DFT results

Q: What does r²SCAN give for wurtzite gallium(III) nitride (101̄0) (terminated by GaN over GaN, from the bulk band edges)?
A: The electron affinity χ is 3.62 eV.
Experimentally, it has an electron affinity of 4.06 eV ((10-10) face, scanning tunnelling spectroscopy in vacuum).

Q: What does HSE06 give for C₂H₂₀CuLi₂N₆O₂₂P₆ (100) (space group P1̄, No. 2) (terminated by H₂O over O, from the bulk band edges)?
A: The electron affinity χ is 3.52 eV.

Q: What does r²SCAN give for K₄Nb₂Si₈O₂₃ (110) (space group P1̄, No. 2) (terminated by O over K, KO, Si and O, from the bulk band edges)?
A: The electron affinity χ is 2.20 eV.

Task: estimate the HSE06 result for arsenic(III) selenide (101̄1) (space group P3̄m1, No. 164) (terminated by As over 3 Se, from the bulk band edges).
Answer: electron affinity χ 4.26 eV

Task: estimate the r²SCAN result for the (111) surface of BiScO3 (space group C2/c) (ending in half a plane of O over Bi, from the bulk band edges).
Answer: electron affinity χ 2.33 eV

Q: What does HSE06 give for Ca₃MnFe₂O₈ (100) (space group P2₁, No. 4) (terminated by 2 O over O, from the bulk band edges)?
A: The electron affinity χ is 3.85 eV.

Q: What does HSE06 give for sodium tetrabromogallate (010) (space group Pnma, No. 62) (terminated by a half layer of Br over NaGaBr₂, from the bulk band edges)?
A: The electron affinity χ is 3.35 eV.

Q: What does HSE06 give for the (1-11) surface of CuRuF6 (space group P-1) (ending in half a plane of F over 2 F and CuRu, from the bulk band edges)?
A: The electron affinity χ is 5.93 eV.

Task: estimate the r²SCAN result for BaCaV₂O₇ (101) (space group Pnma, No. 62) (terminated by a half layer of O over O, VO, O, BaVO₂, a half layer of O and O, from the bulk band edges).
Answer: electron affinity χ 4.85 eV

Q: What does HSE06 give for PdCrSbO₆ (100) (space group P4₂nm, No. 102) (terminated by 3 O over PdCrSb, from the bulk band edges)?
A: The electron affinity χ is 6.16 eV.

Q: What does HSE06 give for Y₂SiO₄S (011) (space group Pbcm, No. 57) (terminated by O over S, from the bulk band edges)?
A: The electron affinity χ is 1.53 eV.

Q: What does r²SCAN give for the (100) surface of CaLaAl3O7 (space group P21) (ending in Ca over half a plane of La and 2 O, from the bulk band edges)?
A: The electron affinity χ is -1.42 eV.